Crystal, Space group, Case, Theory, Remark, Result, measured
tetragonal Mg4GaSn, P4/mmm, -, PET-OMAD-S (machine-learned potential), -, shear modulus (Hill average) 20.14 GPa; Young's modulus (Hill average) 51.86 GPa; elastic constant C11 65.01 GPa; elastic constant C12 27.23 GPa; elastic constant C13 28.67 GPa; elastic constant C33 67.21 GPa, -
cubic Cs2KRhCl6, Fm-3m, -, PBEsol, -, formation energy -1.53 eV per atom, -
monoclinic Sc2InGaN4, C2/m, -, r²SCAN, -, formation energy -1.07 eV per atom, -
CsKPdH2, I4mm, -, PBEsol, -, electron effective mass 0.36 electron masses, -
cubic Ra2ZnTeO6, Fm-3m, -, HISS, without LO-TO splitting, highest zone-center phonon 734 cm⁻¹, -
tetragonal ZrGaAl2, I4/mmm, -, r²SCAN-L, -, formation energy -0.50 eV per atom, -
orthorhombic Ge2Sn2SSe3, Pmm2, -, r²SCAN, without LO-TO splitting, highest zone-center phonon 227 cm⁻¹, -
tetragonal Bi2Te3, I4_1md, -, LDA, doubtful: it includes the strain energy of another functional's geometry, formation energy 0.07 eV per atom, "Bi2Te3 (hexagonal, R-3m): formation enthalpy = -78.7 kJ/mol, or -0.163 eV/atom (298 K)"
WC-type TaC, P-6m2, +1.12% shear strain between [11-20] and [1-100], PBEsol, -, density of states within about 0.2 eV of the Fermi level 0.813 states/eV per atom; mean Fermi velocity 3.740 10⁵ m/s; energy relative to the unstrained cell 0.785 meV/atom; shear stress 1.964 GPa, -
orthorhombic Al2PBi, Pmc2_1, -, r²SCAN+SOC, doubtful: it includes the strain energy of another functional's geometry, formation energy -0.27 eV per atom, -
trigonal Ga2AlPAs2, P3m1, -, GFN1-xTB (tight binding), without LO-TO splitting, highest zone-center phonon 363 cm⁻¹, -
chalcopyrite CdGeP2, I-42d, biaxially strained by -2% in the (110) plane, HISS, -, "calculated smallest direct gap 2.031 eV; energy relative to the unstrained cell 9.075 meV/atom; mean in-plane stress, positive in tension -3.325 GPa", unstrained CdGeP2 (I-42d): band gap = 1.8 eV
orthorhombic TeO2, Fdd2, -, PBEsol, doubtful: it relaxed to a cell whose proportions differ from the given one's by over 8%; without LO-TO splitting, highest zone-center phonon 702 cm⁻¹, "TeO2 (alpha-TeO2 tetragonal, P41212): highest zone-centre phonon = 784 cm⁻¹ (single crystal, polarized Raman)"
tetragonal CdPb4Te5, I4/mmm, -, HSE06, -, volume 33.4 Å³ per atom, -
LaIr2SiAs, I4mm, -, PET-OMAD-S (machine-learned potential), -, lowest optical phonon at the zone centre (negative if imaginary) 86.70 cm⁻¹, -
ZrAg5, Cmmm, on the lattice of ZrPd5, PET-OMat-S (machine-learned potential), -, lowest optical phonon at the zone centre (negative if imaginary) 124.5 cm⁻¹, -
Y3AlN4, R3m, -, HISS, -, calculated smallest direct gap 3.842 eV, -
hexagonal PtNiGa, P6_3/mmc, -, rev-vdW-DF2, -, calculated band gap 0.00 eV, -
monoclinic In3AsS2Se4, Cm, -, BEEF-vdW, -, formation energy -0.42 eV per atom, -
rhombohedral MgHg2ZnSe4, R3m, "uniaxial [0001] strain of +2.4%, laterally clamped", r²SCAN, -, mean distance to the nearest neighbour 2.580 Å; shortest distance from Mg to its first shell of neighbours 2.591 Å; longest distance from Mg to its first shell of neighbours 2.611 Å, -
trigonal ZrGeS3Te, P3m1, -, rVV10, without LO-TO splitting, highest zone-center phonon 331 cm⁻¹, -
rhombohedral In4GaAs4Sb, R3m, -, PET-OMat-S (machine-learned potential), -, formation energy -0.19 eV per atom, -
Sr2ScNbO6, C2/m, -, HSE06+BSE, -, binding energy of the lowest direct exciton 0.588 eV; refractive index at 589 nm with excitons 2.280, -
hexagonal Ni3In, P6_3/mmc, biaxially strained by +3% in the (11-20) plane, HISS, doubtful: the cell isn't fully relaxed, volume 14.3 Å³ per atom, -